We ran PET-MAD-S 1.6 (machine-learned potential) on half-Heusler ZrPdSn (-1% biaxial strain in the (111) plane) and found that its volume per atom is 21.1 Å³/atom. As measured, unstrained ZrPdSn (F-43m) has a volume of 21.05 Å³/atom (diffraction).

We ran WC on AuZn5 (space group P-62m) (at 10 GPa) and found that its volume per atom is 13.0 Å³/atom.

We ran OFR2 on CuYGe (space group P63mc) (on the lattice of CuYSn) and found that its electronic density of states near the Fermi level (within about 0.2 eV) is 0.140 states/eV per atom.

When ordered Sr0.5Ca0.5Te (space group R-3m) is calculated with r2SCAN (remark: without LO-TO splitting), the ω_max(Γ) is 194 cm-1.

We ran PET-OMAD-S (machine-learned potential) on CdIn2Te2Se2 (space group C2) and found that its Hill-averaged shear modulus GH is 14.76 GPa, its VRH Young's modulus is 37.38 GPa, its max. Γ phonon freq. (computed cell) is 196.0 cm-1, its Poisson's ratio (Hill) is 0.266, its polycrystalline longitudinal sound velocity is 2.852 km s⁻¹ and its shear sound speed (polycrystalline) is 1.610 km s⁻¹.

When La4Lu2O9 (space group P3m1) is calculated with r2SCAN (remark: doubtful), the reciprocal of the direction-averaged inverse hole effective mass is 6.181 m0.

When Ni2Ir (space group P-6m2) is calculated with PET-OMat-S (machine-learned potential), the C44 is 67.86 GPa, the Poisson's ratio (Hill) is 0.330, the polycrystalline longitudinal sound velocity is 5.055 km s⁻¹, the shear sound speed (polycrystalline) is 2.549 km s⁻¹ and the Debye characteristic temperature from elastic data is 367.6 K.

When Ta3Mg (space group P4/mmm) is calculated with GAM, the C13 is 101.1 GPa, the C33 is 178.3 GPa, the C44 is 108.0 GPa, the Poisson's ratio (Hill) is 0.258, the polycrystalline longitudinal sound velocity is 4.436 km s⁻¹ and the shear sound speed (polycrystalline) is 2.533 km s⁻¹.